When Cs2RbGaF6 in Fm-3m is calculated with vdW-DF-cx, the V/N is 19.0 Å³/atom.
When barium platinum oxide (Ba3PtO4) in No. 139 is calculated with PET-MAD-S 1.6 (machine-learned potential), the V/N is 18.1 Å³/atom.
When zirconium sulfide (ZrS) in No. 129 is calculated with GFN1-xTB (tight binding), the V/N is 20.1 Å³/atom. In experiments on it, the volume is 19.88 Å³/atom (diffraction).
We ran r²SCAN on ScTiIr in P-62m and found that its V/N is 18.1 Å³/atom.
When TiIrGa5 in P4/mmm is calculated with PET-OMat-S (machine-learned potential), the V/N is 16.7 Å³/atom.
When IrCo2Al3 in Cmmm is calculated with PBEsol, the V/N is 12.0 Å³/atom.
We ran PBEsol on RuAsSe in No. 14 and found that its V/N is 17.3 Å³/atom.
We ran PBEsol on B2NP in No. 122 and found that its V/N is 8.5 Å³/atom.
We ran PBEsol on In3AlPAs3 in No. 160 (uniaxial strain ∥ [1-100]: +1.5%) and found that its V/N is 26.2 Å³/atom.
We ran HSE06 on iron chromium sulfide (FeCr2S4) in No. 12 ((001) in-plane biaxial strain of -1.6%) and found that its V/N is 13.1 Å³/atom. Experiment gives unstrained FeCr2S4 (Fd-3m) a volume of 17.85 Å³/atom (diffraction).
We ran r²SCAN on Ta2Ti3C2N3 in No. 187 and found that its V/N is 10.6 Å³/atom.
When B4P2AsSb in No. 38 (P = 2.5 GPa) is calculated with GFN1-xTB (tight binding), the V/N is 13.1 Å³/atom.
We ran TM on the Mg-Mo-Ir compound MgMoIr2 in No. 123 and found that its V/N is 14.8 Å³/atom.
When the Hf-Rh compound Hf2Rh in No. 140 is calculated with PBEsol, the V/N is 18.9 Å³/atom.
We ran HISS on MgHg3SeTe3 in No. 160 ((0001) in-plane biaxial strain of -1.6%) and found that its V/N is 32.2 Å³/atom.
We ran PBEsol on Ba3In2WO9 in P-3m1 and found that its V/N is 14.3 Å³/atom.